How well do first-principles methods describe C2H8AsNO6 (P21/c)?

Volume. Calculations give 8.77 Å³/atom with r2SCAN+rVV10. Experiment gives 9.17 Å³/atom (293 K, diffraction).